First-principles data

* Mg2 O3 Ti1 (R$\bar{3}$m): hybrid DFT (HSE06) calculated band gap 1.15 eV
* gamma-lithium metaborate: DD-r2SCANH calculated band gap 11.43 eV; vs experiment: LiBO2 (P21/c): optical gap = 7.56 eV (vacuum-UV transmission cutoff)
* Ba1 Ca1 Si1 (F$\bar{4}$3m): hybrid DFT (HSE06) calculated band gap 0.72 eV
* Be1 I12 Lu6 (R$\bar{3}$): hybrid DFT (HSE06) calculated band gap 1.28 eV